Pb2SeSO6 (Pm) by MACE-MPA-0 (machine-learned potential) -> volume 16.3 Å³ per atom
CoAuAgGa (P4mm) by PET-OMat-S (machine-learned potential) -> volume 15.2 Å³ per atom
CdInAlO4 (R3m) by MACE-MPA-0 (machine-learned potential) -> volume 12.7 Å³ per atom
Ga5P4Sb (Imm2) by GGA-PBE -> volume 22.4 Å³ per atom
Cu3Zn (R-3m) by MACE-MPA-0 (machine-learned potential) -> volume 12.6 Å³ per atom
CdHg2Zn3Se3Te3 (P31m) by GGA-PBEsol -> volume 28.2 Å³ per atom
Sr3P4 (Fdd2) by r²SCAN -> volume 26.1 Å³ per atom; vs measured: volume 25.90 Å³/atom (diffraction)
Ru2PtNi (Pmmm) by MACE-MPA-0 (machine-learned potential) -> volume 13.7 Å³ per atom
Sc4Au4SnGe3 (P-43m) by GGA-PBEsol -> volume 20.4 Å³ per atom
Cs3Mg3BrCl8 (Cm) by r²SCAN -> volume 28.0 Å³ per atom
Lu6AlGaO12 (R-3) by SevenNet-l3i5 (machine-learned potential) -> volume 12.7 Å³ per atom
HfSn2Se6 (C2/m) by PBE+D3(BJ) -> volume 25.3 Å³ per atom